Simulation summary

We ran PBE+D3(BJ) on wurtzite ZnTe (P63mc) (-0.5% biaxial strain in the (0001) plane) and found that its volume is 28.0 Å³ per atom. Experimentally, unstrained ZnTe (P63mc) has a volume of 27.59 Å³/atom (diffraction).
When TiPtSSe3 (P3m1) is calculated with LDA+SOC, the density of states within about 0.2 eV of the Fermi level is 0.365 states/eV per atom.
When YScTa2O8 (P2) is calculated with SevenNet-l3i5+D3(BJ) (machine-learned potential), the volume is 12.3 Å³ per atom.
When SiGe (P3m1) is calculated with GLLB-SC, the calculated smallest direct gap is 0.918 eV.
When NiCu2Zn (P4/mmm) (+1% biaxial strain in the (001) plane) is calculated with DFT-PBEsol, the lattice constant a is 3.578 Å, the lattice constant c is 3.602 Å, the density is 9.047 g/cm³, the mean distance to the nearest neighbour is 2.530 Å, the shortest distance from Cu to its first shell of neighbours is 2.530 Å and the longest distance from Cu to its first shell of neighbours is 2.538 Å. When unstrained NiCu2Zn (P4/mmm) is measured, a = 3.635, c = 3.635 Å (diffraction).
When LaIr3 (R-3m) (+3% uniaxial strain along [1-100], other dimensions held) is calculated with DFT-r2SCAN (remark: doubtful: the cells may differ in a second way, such as a distortion that only some of them made, so their differences needn't come from the stated change), the mean distance to the nearest neighbour is 2.759 Å, the shortest distance from Ir to its first shell of neighbours is 2.605 Å and the longest distance from Ir to its first shell of neighbours is 2.822 Å.
When VMo2NbO8 (Pmmm) is calculated with DFT-r2SCAN (remark: doubtful), the density of states within about 0.4 eV of the Fermi level is 0.590 states/eV per atom.
When FeAs2S4 (Pnma) (at 3 GPa) is calculated with DFT-PBEsol (remark: doubtful), the volume is 16.4 Å³ per atom.
We ran DFT-r2SCAN on Lu2AgTl (Fm-3m) (remark: doubtful: the pseudopotential, basis or grid may have caused an error; without LO-TO splitting) and found that its top optical phonon is 101 cm⁻¹.
We ran DFT-r2SCAN on InAlNSb (R3m) (+1% biaxial strain in the (0001) plane) (remark: doubtful) and found that its mean Fermi velocity is 4.557 10⁵ m/s.
When AuInSe2 (P-4m2) is calculated with DFT-PBEsol (remark: without LO-TO splitting), the top optical phonon is 191 cm⁻¹.
When Ba2FeIn2O6 (C2/m) is calculated with PBE+U, the net moment is 0.34 μB per atom.
We ran MACE-MPA-0 (machine-learned potential) on Co2RuNi (P-6m2) (remark: not the ground state) and found that its bulk modulus is 214 GPa.
We ran PET-MAD-S 1.6+D3(BJ) (machine-learned potential) on InGa2As3 (P3m1) (-0.8% biaxial strain in the (10-10) plane) and found that its volume is 24.1 Å³ per atom.
When W2B (I4/mcm) is calculated with DFT-PBEsol, the density of states within about 0.2 eV of the Fermi level is 0.574 states/eV per atom.
When LuSnPBr (R3m) (-0.75% uniaxial strain along [0001]) is calculated with rVV10, the lattice constant a is 3.881 Å, the lattice constant c is 25.69 Å, the density is 6.015 g/cm³, the mean distance to the nearest neighbour is 2.809 Å, the shortest distance from Br to its first shell of neighbours is 2.923 Å and the longest distance from Br to its first shell of neighbours is 2.923 Å.
We ran DFT-PBE on a sheet of In2SeS and found that its calculated band gap is 1.51 eV.
When GeSi2 (C2/m) (+3% biaxial strain in the (001) plane) is calculated with PET-MAD-S 1.6 (machine-learned potential), the energy relative to the unstrained cell is 17.43 meV/atom and the mean in-plane stress, positive in tension is 4.350 GPa.
When CdZrN2 (R-3m) is calculated with HSE06@PBE, the calculated smallest direct gap is 3.221 eV.
We ran PET-OMat-S (machine-learned potential) on PdNiGe2 (Pmn21) and found that its lowest optical phonon at the zone centre (negative if imaginary) is 83.01 cm⁻¹.
We ran HSEsol on HfSnO4 (P-4m2) and found that its calculated band gap is 3.00 eV.
When SnSiGe2O8 (P-1) (+1% biaxial strain in the (001) plane) is calculated with BLYP, the mean electron mass is 0.21 electron masses.
We ran PBE0 on ScGe2SbS5 (P3m1) and found that its calculated smallest direct gap is 1.758 eV.
We ran DFT-PBEsol on CaCeCuO4 (Aem2) and found that its density of states within about 0.4 eV of the Fermi level is 0.361 states/eV per atom.
When Si-III (at 1.5 GPa) is calculated with WC, the volume is 17.8 Å³ per atom. Measurements on Si (Ia-3) at ambient pressure find a volume of 18.26 Å³/atom (diffraction).
We ran revPBE on Y2FeCo3B4 (C222) (+1.2% uniaxial strain along [001]) and found that its density of states within about 0.2 eV of the Fermi level is 0.407 states/eV per atom.
When ScGa2AlO6 (R3) is calculated with DFT-PBE, the mean electron mass is 0.35 electron masses.
We ran PBE+D3 on SnSSe (P63mc) (+1.5% biaxial strain in the (0001) plane, other dimensions held) and found that its energy relative to the unstrained cell is 4.651 meV/atom and its mean in-plane stress, positive in tension is 1.901 GPa.
We ran DFT-PBE on SiO2 (C2/m) (remark: doubtful: it includes the strain energy of another functional's geometry) and found that its energy of formation is -2.44 eV per atom. In experiments on SiO2 (alpha quartz, P3121), the formation enthalpy is -910.7 kJ/mol (single crystal, 298.15 K).
When half-Heusler LiZnP is calculated with MACE-MPA-0 (machine-learned potential), the lowest optical phonon at the zone centre (negative if imaginary) is 221.4 cm⁻¹.
We ran DFT-r2SCAN on ScSbO4 (I-4) and found that its energy of formation is -2.19 eV per atom.
We ran MACE-MPA-0 (machine-learned potential) on BaMgGe (P4/nmm) and found that its energy of formation is -0.54 eV per atom.